Simulation summary

Calculations on Ti2PtNiSi2 (space group Pmn21) with SevenNet-l3i5 (machine-learned potential) yield a bulk modulus of 175 GPa.
Calculations on SbO2Br (space group #123) with MACE-MPA-0 (machine-learned potential) yield a bulk modulus of 76 GPa.
Calculations on PtRu3Ge2Si2 (space group #38) with MACE-MPA-0 (machine-learned potential) yield a bulk modulus of 170 GPa.
With MACE-MPA-0 (machine-learned potential), we obtain for Al4P3Sb (space group Amm2) a bulk modulus of 84 GPa.
Calculations on face-centered cubic Au with DFT (r2SCAN) yield a bulk modulus of 155 GPa. In experiments on Au (Fm-3m), the bulk modulus is 167 GPa.
Calculations on Sb2WO6 (space group #41) with PET-OMAD-S (machine-learned potential) yield a bulk modulus of 75 GPa.
Calculations on LiMgH2 (space group #123) with MACE-MPA-0 (machine-learned potential) yield a bulk modulus of 33 GPa.
With PBE+D3(BJ), we obtain for Ga4TeSeS2 (space group #156) a bulk modulus of 32 GPa.
Calculations on Zr2AgCuSi4 (space group #115) with PET-OMat-S (machine-learned potential) yield a bulk modulus of 124 GPa.
Calculations on NbTaO4 (space group Cmmm) with PET-OMat-S (machine-learned potential) yield a bulk modulus of 232 GPa.
With MACE-MPA-0 (machine-learned potential), we obtain for ZrSiO (space group #129) a bulk modulus of 212 GPa.
With PBEsol+U, we obtain for cubic perovskite PbMoO3 (space group #221) a bulk modulus of 195 GPa.
With DFT (PBE), we obtain for Mn (space group #225) (remark: doubtful) a bulk modulus of 282 GPa. Measurements on Mn (I-43m) find a bulk modulus of 131 GPa (powder, X-ray diffraction in a diamond anvil cell to 42 GPa).
With DFT (PBE), we obtain for K3PS2Se2 (space group #42) a bulk modulus of 16 GPa.
Calculations on La2ScGaO6 (space group P4/mmm) with MACE-MPA-0 (machine-learned potential) yield a bulk modulus of 171 GPa.
Calculations on In6PAs2Sb3 (space group #8) with MACE-MPA-0 (machine-learned potential) yield a bulk modulus of 42 GPa.
Calculations on Mn2OTe (space group #156) with MACE-MPA-0 (machine-learned potential) (remark: doubtful: it relaxed to a cell whose proportions differ from the given one's by over 8%) yield a bulk modulus of 50 GPa.
With DFT (PBEsol), we obtain for B2 MnNi a bulk modulus of 174 GPa.
With PET-OMat-S (machine-learned potential), we obtain for NbAlCoNi (space group #47) a bulk modulus of 176 GPa.
Calculations on Mg3Cu3Bi4 (space group #215) with PET-OMAD-S (machine-learned potential) yield a bulk modulus of 46 GPa.
With PET-OMAD-S (machine-learned potential), we obtain for Nb4RuAlC2 (space group #164) a bulk modulus of 197 GPa.
With PET-OMat-S (machine-learned potential), we obtain for PdPtNi6 (space group #123) a bulk modulus of 197 GPa.
Calculations on CdHgSeTe (space group #25) with PET-OMat-S (machine-learned potential) yield a bulk modulus of 38 GPa.
With DFT (PBE), we obtain for SnGe4Si (space group #156) a bulk modulus of 57 GPa.
Calculations on LiNbO3-type InFeO3 (space group #161) with SevenNet-l3i5 (machine-learned potential) (remark: not the ground state) yield a bulk modulus of 164 GPa.
Calculations on HfWSi (space group #46) with PET-OMAD-S (machine-learned potential) yield a bulk modulus of 188 GPa.
Calculations on Ca2TiZrO6 (space group #123) with SevenNet-0 (machine-learned potential) yield a bulk modulus of 168 GPa.
With PET-OMat-S (machine-learned potential), we obtain for VNb2MoSi8 (space group #123) a bulk modulus of 170 GPa.
With PET-OMat-S (machine-learned potential), we obtain for Co3Ni2Si10 (space group #12) a bulk modulus of 157 GPa.
Calculations on WMo3S8 (space group Pmm2) with GFN1-xTB (tight binding) (remark: doubtful: it relaxed to a cell whose proportions differ from the given one's by over 8%) yield a bulk modulus of 56 GPa.
With MACE-MPA-0 (machine-learned potential), we obtain for LaYbAl2O6 (space group #164) a bulk modulus of 119 GPa.
With WC, we obtain for AuMn (space group #221) (remark: not the ground state) a bulk modulus of 132 GPa.